DFT results

Formula, Space group, System, experiment, Method, Remark, Highest optical phonon frequency at Γ [1/cm]
Ba4CaTe5, I4/mmm, +0.8% biaxial strain in the (110) plane, -, PBE0, without LO-TO splitting, 160
AlGa7Sb8, R3m, -, -, PET-OMAD-S (machine-learned potential), without LO-TO splitting, 318
Ga3InAs4, Pmm2, +1% (010) biaxial strain, -, PET-OMAD-S (machine-learned potential), without LO-TO splitting, 251
V4NbZr, F-43m, -1% axial strain in the [111] direction, -, DFT-PBEsol, without LO-TO splitting, 311
chalcopyrite copper gallium telluride, I-42d, +3% axial strain in the [100] direction, -, DFT-r2SCAN, without LO-TO splitting, 203
WNb3O8, Pm-3m, -, -, DFT-r2SCAN, without LO-TO splitting, 549
WVSe3Te, P3m1, -, -, r²SCAN+D3(BJ), without LO-TO splitting, 351
K2RbFrOI2, I4mm, -, -, r²SCAN+D3(BJ)-ATM, without LO-TO splitting, 270
Hg2SeTe, P3m1, +1.5% axial strain in the [1-100] direction, -, Stillinger-Weber (force field), without LO-TO splitting, 207
CuGdO2, P63/mmc, "-3% biaxial strain in (0001), no Poisson relaxation", -, DFT-PBEsol, without LO-TO splitting, 764
MgHg3ZnTe5, R3m, -1.2% uniaxial strain along [11-20], -, DFT-r2SCAN, "doubtful: differences from other cells or methods may come from unequal k-meshes, smearings or other settings; without LO-TO splitting", 262
Zn3PdAg, C2/c, at 5 GPa, -, PET-OMAD-S (machine-learned potential), without LO-TO splitting, 240
SnZn2Cs4Si, Amm2, -, -, DFT-PBEsol, without LO-TO splitting, 333
InTaO4 (indium tantalate), Cmmm, -, "InTaO4 (P2/c): highest zone-centre phonon = 829 cm⁻¹ (powder, Raman scattering)", DFT (LDA), without LO-TO splitting, 814
MoNaCsCl6, P312, -2.4% (0001) biaxial strain, -, DFT-PBEsol, without LO-TO splitting, 328
CrSi2-type tantalum digermanide, -, +0.75% [0001]/[1-100] shear strain, -, DFT-r2SCAN, without LO-TO splitting, 250
AlMg2NaS4, I-42m, -2.4% (100) biaxial strain, -, r²SCAN+D3(BJ), without LO-TO splitting, 465
LiO8, F222, -, -, SevenNet-l3i5 (machine-learned potential), without LO-TO splitting, 1452
Zr6Si2Al, P-62m, -, -, DFT-PBEsol, without LO-TO splitting, 389
Ta7Ti, P4/mmm, -, -, DFT-PBEsol, without LO-TO splitting, 211
Au3GaBi2, I4/mmm, -, -, HSE12s, without LO-TO splitting, 185
Al2Ga3P2Sb3, R3m, -, -, PET-MAD-S 1.6 (machine-learned potential), without LO-TO splitting, 418
W3Sn, Pm-3n, -, -, DFT-HSE06, without LO-TO splitting, 225
Sb3Al2N5, I-4m2, with the lattice vectors of In3Al2N5, -, DFT-r2SCAN, without LO-TO splitting, 756